Q: What does PET-OMat-S (machine-learned potential) give for tetragonal Pd₂Hf (No. 139)?
A: The volume is 17.1 Å³ per atom.

Q: What does MACE-MPA-0 (machine-learned potential) give for cubic Pd₃Np (No. 221)?
A: The volume is 17.7 Å³ per atom.
When Pd3Np (Pm-3m) is measured, the volume is 16.84 Å³/atom (diffraction).

Task: estimate the r2SCAN meta-GGA result for Li10GeP2S12 (P42mc).
Answer: volume 19.4 Å³ per atom

Q: What does r2SCAN meta-GGA give for CdSn3S4 (R-3m)?
A: The volume is 23.5 Å³ per atom.

Q: What does rVV10 give for cubic CSe₂ (No. 205)?
A: The volume is 28.9 Å³ per atom.

Q: What does r2SCAN meta-GGA give for trigonal CdCu₂SrSb₂ (No. 164)?
A: The volume is 22.8 Å³ per atom.

Task: estimate the DFT-LDA result for trigonal In₂Ni₃ (No. 164).
Answer: volume 14.8 Å³ per atom

Task: estimate the AM05 result for monoclinic WHfO₅ (No. 12).
Answer: volume 14.1 Å³ per atom

Q: What does GFN1-xTB (tight binding) give for tetragonal ordered In₀.₆Ga₀.₄P₀.₈As₀.₂ (No. 119) (at a pressure of 3 GPa)?
A: The volume is 23.8 Å³ per atom.

Q: What does DFT-LDA give for cubic ordered Si₀.₅Sn₀.₅ (No. 216)?
A: The volume is 26.3 Å³ per atom.

Q: What does DFT (PBEsol) give for tetragonal Ga₂Ca₃O₆ (No. 139) (uniaxial [100] strain of -1%)?
A: The volume is 12.2 Å³ per atom.

Q: What does r2SCAN+D3(BJ) give for triclinic P₂S₇ (No. 2)?
A: The volume is 23.7 Å³ per atom.

Task: estimate the HSE06+D3 result for triclinic C₇H₅NO₅ (No. 2) (-0.75% equibiaxial strain in (001)).
Answer: volume 9.8 Å³ per atom
Measurements on unstrained C7H5NO5 (P-1) find a volume of 9.91 Å³/atom (120 K, diffraction).

Task: estimate the DFT (PBEsol) result for rhombohedral B₂Al₅P₇ (No. 160).
Answer: volume 17.9 Å³ per atom

Q: What does DFT (PBEsol) give for monoclinic Ru₂CaS₅O (No. 8) (uniaxial [100] strain of -2%)?
A: The volume is 15.9 Å³ per atom.

Task: estimate the HSE06 hybrid DFT result for VWB4 (Pmmm) (+1% uniaxial strain along [100]).
Answer: volume 8.2 Å³ per atom

Q: What does DFT (PBEsol) give for CaPt2Au4 (I4/mmm)?
A: The volume is 18.1 Å³ per atom.

Task: estimate the r2SCAN meta-GGA result for hexagonal BiF₃ (No. 194).
Answer: volume 12.9 Å³ per atom
Experiment gives BiF3 (Fm-3m) a volume of 12.10 Å³/atom (295 K, diffraction).

Task: estimate the PET-MAD-S 1.6 (machine-learned potential) result for Nb4GaC2 (R-3m) (-1% uniaxial strain along [11-20]).
Answer: volume 14.3 Å³ per atom

Task: estimate the PET-OMat-S (machine-learned potential) result for VFe2Al (Fm-3m) (-0.5% biaxial strain in the (001) plane).
Answer: volume 11.5 Å³ per atom

Q: What does r2SCAN meta-GGA give for B20 RuSi (-0.75% equibiaxial strain in (111))?
A: The volume is 12.9 Å³ per atom.

Q: What does PET-OMat-S (machine-learned potential) give for cubic ordered Sc₃Mg₀.₅Zn₀.₅O (No. 225) (-0.8% equibiaxial strain in (110))?
A: The volume is 17.3 Å³ per atom.

Task: estimate the DFT (PBEsol) result for triclinic ordered MgSi₀.₂₅Ge₀.₇₅P₀.₅As₁.₅ (No. 1) (uniaxial [001] strain of +0.75%).
Answer: volume 23.6 Å³ per atom

Q: What does EAM (force field) give for cubic NiCo (No. 221)?
A: The volume is 12.5 Å³ per atom.